The (110) face of cubic ZnMn (Pm-3m) (thickness t = 10.4 Å) was studied in DFT-LDA (remark: doubtful: it includes the strain energy of another functional's geometry), where its surface energy equals 2.19 J/m².
N_O in rutile (titanium dioxide) (1 of 16 replaced) was studied in DFT (PBEsol), where its substitution energy equals 4.97 eV.
The (100) surface of CoAl6 (C2/m) (12.9 Å film) was studied in DFT (PBE), where its surface energy equals 0.73 J/m².
Within SevenNet-0 (machine-learned potential), monoclinic MgSiO3 (magnesium metasilicate) (C2/m) (remark: without LO-TO splitting) is found to have a highest zone-center phonon frequency of 1007 cm⁻¹. When MgSiO3 (R-3) is measured, the highest zone-centre phonon is 802 cm⁻¹ (powder, 293 K, Raman spectroscopy).
The (001) face of cubic MnS2 (manganese disulfide) (Pa-3) (thickness t = 10.9 Å) was studied in r2SCAN meta-GGA, where its net magnetic moment equals 0.67 μB per atom.
A sheet of trigonal PtS2 (platinum disulfide) (P-3m1) (layer count 1) was studied in DFT-LDA, where its electron affinity equals 4.85 eV.
Within Vashishta (force field), the (010) face of monoclinic SiO2 (silica) (Cc) (thickness t = 4.4 Å) is found to have a surface energy of 0.31 J/m². Experiment gives SiO2 (phase not stated) a mean surface energy of 0.287 J/m².
Within r2SCAN meta-GGA, the (11-20) face of rhombohedral Cd2PCl (R3m) (thickness t = 4.3 Å) is found to have an ionization potential of 5.85 eV.
Within PBE+D3(BJ), Hg4Te3Se (P-43m) is found to have a computed gap between filled and empty levels of 0.000 eV.
The (100) face of orthorhombic FeMn2Ge (Ama2) (thickness t = 6.2 Å) was studied in DFT (PBEsol) (remark: doubtful), where its work function equals 4.72 eV.
orthorhombic Ag2S (silver sulfide) (Cmcm) was studied in HSE06@PBE, where its computed widest gap near the Fermi level equals 2.144 eV and its computed gap between filled and empty levels equals 2.144 eV. Experimentally, Ag2S (P21/c) has a band gap of 1.14 eV.
Within DFT (PBEsol), neutral C_Ge (3-fold site) in monoclinic SnSi4C3Ge2 (Cm) (30-atom supercell) is found to have a density of states within about 0.4 eV of the Fermi level of 0.119 states/eV per atom.
Hg_Al (next to 8 Al, 1 Nb and 3 Ta) in monoclinic ordered Ta0.5Nb0.5Al3 (C2/m) (1 of 18 replaced) was studied in MACE-MPA-0 (machine-learned potential), where its substitution energy equals 1.48 eV.
The (010) face of orthorhombic ZnBe3O4 (Amm2) (thickness t = 17.0 Å) was studied in PBE+D3, where its electron affinity equals 4.01 eV.
The (100) face of orthorhombic ordered Ga0.5Al0.5N (Pmn2_1) (thickness t = 4.8 Å) was studied in DFT (PBE), where its mean distance to the nearest neighbour equals 1.850 Å, its distance between the film's outermost nuclei equals 3.259 Å and its shortest distance between two atoms equals 1.803 Å.
Within revTPSS, the (010) face of orthorhombic In3PSb2 (Imm2) (thickness t = 6.7 Å) is found to have an electron affinity of 4.52 eV.